Calculated properties

vdW-DF-C09 gives 1T-hafnium disulfide [#164] an average volume per atom of 21 Å^3/atom.

When unstrained Ag2PdO2 (Immm) is measured, the volume is 13.56 Å³/atom (diffraction). DFT (PBE) predicts that Ag2PdO2 [#71] (+2.4% equibiaxial strain in (001)) has an average volume per atom of 14 Å^3/atom.

DFT (PBE) gives a sheet of WMo2Re2S10 (isotropic in-plane strain of +2.4%) an EA of 4.4 eV.

r2SCAN meta-GGA predicts that Na2TaNbO6 [#146] (remark: doubtful) has a shortest Na–neighbor distance in the first coordination shell of 2.380 Å.

DFT (PBEsol) gives Pb2ZrHfSe6 [#8] (remark: without LO-TO splitting) a highest Γ-point phonon frequency of 285 cm^-1.

DFT (PBEsol) predicts that GeSiO4 [Cmmm] (+2.25% shear strain between [001] and [100]) (remark: without LO-TO splitting) has a highest Γ-point phonon frequency of 872 cm^-1.

DFT (PBE) gives Cs2Zn3N2Se [#191] (external pressure of 1.5 GPa) a lattice parameter a of 6.276 Å, a c-axis lattice parameter of 6.736 Å, a density ρ of 4.112 g cm⁻³, an avg. NN distance rNN of 2.427 Å, a shortest N–neighbor distance in the first coordination shell of 1.812 Å and a distance from nitrogen to the furthest atom in its first coordination sphere of 1.812 Å.

DFT-LDA gives Cs2ClBr [#123] (remark: without LO-TO splitting) a highest Γ-point phonon frequency of 137 cm^-1.

HSEsol gives a sheet of SnMgO2 a theoretical minimum direct band gap of 4.028 eV.

DFT (PBE) predicts that Pb2SbPO6 [#225] has an effective mass of electrons of 0.34 m_e.

Measurements on unstrained CoPd (phase not stated) find an ordered moment of 2 μB (for Co, neutron diffraction). DFT (PBEsol) gives CoPd [#166] (+1.5% equibiaxial strain in (10-10)) a density of states N(E) averaged over approximately EF ± 0.2 eV of 1.124 states/eV per atom, a mean Fermi velocity ⟨vF⟩ of 3.513 10⁵ m/s, a spin polarization near the Fermi level of -73.75 %, a largest on-site spin moment of 1.998 μ_B, a ΔE vs. the undeformed cell of 6.364 meV atom⁻¹ and an average in-plane normal stress (+ tensile, − compressive) of 5.099 GPa.

SevenNet-l3i5 (machine-learned potential) gives Nb7CrN8 [#164] a bulk modulus of 263 GPa.

DFT (PBEsol) gives NbMnCoAl [#216] (-1% equibiaxial strain in (001)) (remark: without LO-TO splitting) a highest Γ-point phonon frequency of 349 cm^-1.

Measurements on GaSe (P-6m2) find a formation enthalpy of -159 kJ/mol (298 K). PBE+D4 predicts that gallium selenide (GaSe) [#194] has a ΔEf of -0.4 eV/atom.

r2SCAN meta-GGA predicts that YSc2GaN4 [C2/m] (-1.2% uniaxial strain along [001]) has a hole conductivity effective mass (directional harmonic mean) of 0.328 m_e.

PBE+D3(BJ) predicts that Nb2Se3Te [#156] (+1% equibiaxial strain in (0001)) has a density of states N(E) averaged over approximately EF ± 0.2 eV of 0.910 states/eV per atom, a ΔE vs. the undeformed cell of 2.180 meV atom⁻¹ and an average in-plane normal stress (+ tensile, − compressive) of 1.677 GPa.